First-principles data

HSE06 hybrid DFT predicts that scheelite-type HfSiO$_4$ (ε$_{biax}$ = +2.4% in the (110) plane, all other strains zero) has a calculated smallest direct gap of 6.699 eV.

evGW0@r²SCAN gives ZrHfGeS$_6$ (space group P3m1) (constrained to the ZrTiGeS$_6$ lattice) a calculated smallest direct gap of 2.157 eV.

HSE06 hybrid DFT predicts that HfGe$_2$TiO$_8$ (space group Imm2) has a calculated smallest direct gap of 3.417 eV.

HSE06 hybrid DFT gives Ba2MgH6 (space group P-3m1) a calculated smallest direct gap of 3.978 eV.

vdW-DF3-opt1 gives Al$_3$PAs$_2$ (space group I$\bar{4}$m2) (2 GPa) a calculated smallest direct gap of 1.839 eV.

HSE06 hybrid DFT predicts that 2H-MoTe2 (space group P63/mmc) (+2.25% uniaxial strain along [1-100], other dimensions held) has a calculated smallest direct gap of 1.297 eV. In experiments on unstrained MoTe2 (P63/mmc), the smallest direct gap is 1.03 eV (room-temperature photoluminescence).

HSE06 hybrid DFT gives MgZn$_3$S$_2$Te$_2$ (space group C2) (uniaxially strained by +1.6% along [100], zero transverse strain) a calculated smallest direct gap of 2.554 eV, an energy relative to the unstrained cell of 1.700 meV/atom and a uniaxial stress, positive in tension of 1.349 GPa.

GW (G0W0 from HSE06) predicts that ScWN3 (space group Ama2) has a calculated smallest direct gap of 2.838 eV.